DFT results

| Formula | Space group | Case | expt. | Method | Remark | Result |
|---|---|---|---|---|---|---|
| Ba2La2O5 | P21/c | - | - | DFT (r2SCAN) | doubtful | conduction-band effective mass 1.93 m0 |
| LaRuAuGa2 | P4/nmm | - | - | DFT (r2SCAN) | - | V/N 20 A^3/atom |
| SrCd3Ga2 | P6/mmm | - | - | PET-OMat-S (machine-learned potential) | doubtful: it relaxed to a cell whose proportions differ from the given one's by over 8% | E_form -0.2 eV/atom |
| Mg8SeTe7 | Fmm2 | +0.75% biaxial strain in the (100) plane | - | r²SCAN+D3(BJ) | - | hole eff. mass (directional harmonic avg.) 0.738 m0 |
| MgTe | P42/mnm | +1% uniaxial strain along [100], other dimensions held | unstrained MgTe (F-43m): band gap = 3.5 eV (quoted in the Experimental column of Table 1) | RS-DDH | - | calculated E_g (direct) 3.544 eV; median optical transition energy E_med 6.147 eV |
| V2TaNbO8 | Cmm2 | spins alternating (110) planes | - | DFT (r2SCAN) | - | ρ 6.293 g cm⁻³; avg. NN distance r_NN 1.962 Å |
| Ta4SeS11 | Pm | - | - | r²SCAN+D3(BJ) | doubtful: the gap is so narrow that the bands may be crossed or inverted | calculated bandgap 0.1 eV |
| wurtzite-stannite MgCu2SiS4 | - | -0.75% biaxial strain in the (100) plane | - | DFT-LDA | - | hole eff. mass (directional harmonic avg.) 0.805 m0 |
| Ce2Rh3Al | R-3m | - | - | DFT (r2SCAN) | doubtful: a missing or small moment may come from starting with too little spin, or none | VRH shear modulus G 41.23 GPa; Young's modulus (Voigt–Reuss–Hill average) 112.6 GPa; stiffness matrix element C11 227.9 GPa; stiffness matrix element C12 64.45 GPa; stiffness matrix element C13 104.0 GPa; stiffness matrix element C33 264.0 GPa |
| CrRhF6 | P-31c | - | - | DFT (r2SCAN) | - | magnetization M 0.4 μ_B/atom |
| Ga4InAs2Sb3 | Imm2 | - | - | SCAN | doubtful: it includes the strain energy of another functional's geometry | E_form -0.2 eV/atom |
| Sc2Hg3Sb4 | P-43m | +1.2% uniaxial strain along [110] | - | revTPSS | - | conduction-band effective mass 0.42 m0 |